Compound	Space group	System	observed	Functional	Remark	Result
CaBi2HfO6	P-6m2	-	-	AM05	doubtful	directionally averaged hole effective mass (harmonic mean) 1.305 m_e
Fe4Pt5Ni	P4/mmm	at 3 GPa	-	DFT-r2SCAN	-	magnetic moment per atom 1.54 μB per atom
MgZn₃STe₃	Amm2	-	-	DFT-HSE06	-	longest center-to-vertex distance in the Zn coordination polyhedron 2.700 angstrom
AsSeF	P6₃mc	-	-	DFT-HSE06	-	enthalpy of formation -0.86 eV per atom
C6H8N2O2	P21/c	+2.4% biaxial strain in the (001) plane	C6H8N2O2 (P21/c): a = 3.997, b = 8.918, c = 8.925 Å (single crystal, 173 K, single-crystal X-ray diffraction, on the paper's own axes)	r²SCAN+D3(BJ)	-	lattice parameter a 4.053 angstrom; cell length b 9.103 angstrom; c 8.634 angstrom; crystal density 1.494 g/cm3; mean nearest-neighbour (NN) spacing 1.163 angstrom; distance from nitrogen to the closest atom in its first coordination shell 1.286 angstrom
BeAu2SiTe4	I-42m	-	-	mBEEF	-	DOS within ~0.2 eV of EF 0.035 states/eV per atom
Ta₆WMo	I4/mmm	(110) biaxial strain, ε = +1%	-	DFT-PBEsol	-	atomic volume 17.2 Å^3/atom
Cd2SnGeAs4	C2	-	-	TM	doubtful: it includes the strain energy of another functional's geometry	energy relative to the I-42m ordering -40.93 meV atom⁻¹
Sc₄RhCu₂Pb	R-3m	-	-	DFT-PBEsol	-	enthalpy of formation -0.47 eV per atom
InAl₃P₃N	Pmm2	-	-	PBEsol0	-	theoretical lowest direct bandgap 2.322 eV
W3Mo4	Fmm2	-0.8% uniaxial strain along [001]	-	DFT-PBEsol	-	DOS within ~0.2 eV of EF 0.574 states/eV per atom; E_strain 1.109 meV atom⁻¹; σ_uniaxial (tensile > 0) -2.738 GPa
Ta₄ReWMnV	Pmm2	-	-	DFT-HSE06	-	atomic volume 15.7 Å^3/atom